Simulation summary

Crystal & Symmetry & Case & Method & Remark & Result & measured \\
\hline
ZrSnSe4 & #65 & - & LAK & - & electronic density of states near the Fermi level (within about 0.2 eV) 0.114 states/eV per atom & - \\
BiRuFe2O6 & R3 & - & SevenNet-0 (machine-learned potential) & - & min. optical phonon freq. at Γ (imag. as negative) 101.1 cm^-1 & - \\
spinel ZnCr2Se4 & - & -0.8% uniaxial strain parallel to [111] & DFT (PBE) & - & average volume per atom 21 Å³ per atom & - \\
IrHf2NbO8 & #35 & - & r2SCAN meta-GGA & doubtful: it includes the strain energy of another functional's geometry & E_form -2.8 eV atom⁻¹ & - \\
Ge2SiN4 & #11 & - & DFT (PBE) & - & conduction-band effective mass 0.33 mₑ & - \\
In2GaAlSb4 & Pm & - & DFT (PBE) & - & average volume per atom 33 Å³ per atom & - \\
InScAl2O6 & #14 & (001) plane strained biaxially by -1% & PET-MAD-S 1.6 (machine-learned potential) & - & energy relative to the unstrained structure 1.998 meV/atom; mean in-plane normal stress in the tension-positive convention -3.034 GPa & - \\
4H-Ge & - & - & DFT (PBEsol) & - & average volume per atom 23 Å³ per atom & Ge (Fd-3m): volume 22.63 Å³/atom (298 K, diffraction) \\
SrAlGe & #187 & - & r2SCAN meta-GGA & - & electronic density of states near the Fermi level (within about 0.2 eV) 0.388 states/eV per atom; avg. Fermi velocity vF 6.180 10⁵ m/s & - \\
B2 AuMn & #221 & - & DFT (PBE) & not the ground state & θD from elastic constants 222.9 K & - \\
rhombohedral LaFeO3 & R-3c & - & HSEsol & - & magnetization M 1.0 μB per atom & LaFeO3 (orthorhombic perovskite, Pnma): saturation moment per atom 0.0088 μB (single crystal, in a saturating field, weak ferromagnetic moment of canted antiferromagnet, bulk) \\
CuS & P42/mmc & +3% biaxial strain in the (001) plane & SCAN & - & electronic density of states near the Fermi level (within about 0.2 eV) 0.382 states/eV per atom; avg. Fermi velocity vF 6.425 10⁵ m/s & - \\
LiZn3B & P6/mmm & - & MACE-MPA-0 (machine-learned potential) & without LO-TO splitting & maximum zone-center phonon frequency (no LO-TO splitting) 442 cm^-1 & - \\
GeHf2N4 & #6 & - & PET-OMat-S (machine-learned potential) & - & average volume per atom 15 Å³ per atom & - \\
ThMn2 & #194 & non-spin-polarized & AM05 & doubtful: it includes the strain energy of another functional's geometry & energy referenced to the solution from a ferromagnetic initial guess 90.25 meV per Mn atom & - \\
Mg2CdHgTe4 & #8 & +1.5% (001) biaxial strain, out-of-plane dimension fixed & mBJ & - & conduction-band effective mass 0.19 mₑ & - \\